DFT results

crystal & space group & case & method & theoretical band gap [eV] & measured \\
\hline
HfTeH₂ & R3m, rhombohedral & - & LDA & 0.16 & - \\
CaCu₂Au₃ & P6/mmm, hexagonal & - & HISS & 0.00 & - \\
Ga₃P₂As & P4̄m2, tetragonal & - & HSE06 & 2.03 & - \\
Cs₂GeP₂ & Ibam, orthorhombic & (100) in-plane biaxial strain of -3.6%, no out-of-plane cell relaxation & HSEsol+SOC & 1.82 & - \\
ZnAsS₃ & C2/m, monoclinic & (001) in-plane biaxial strain of +1.5%, no out-of-plane cell relaxation & HSE06+D3 & 2.60 & - \\
La₄Ti₃O₁₂ & R3̄, rhombohedral & (0001) in-plane biaxial strain of +2.25%, no out-of-plane cell relaxation & HSE06 & 4.43 & unstrained La4Ti3O12 (R-3): band gap = 3.9 eV (powder, diffuse reflectance) \\
BeCd₃Te₄ & P4̄3m, cubic & - & MS2 & 1.50 & - \\
MgZn₄O₅ & I4̄m2, tetragonal & - & PBEsol+U & 2.08 & Mg0.2Zn0.8O (wurtzite, P63mc): band gap = 3.58 eV (film, 300 K, UV-Vis transmittance and reflectance) \\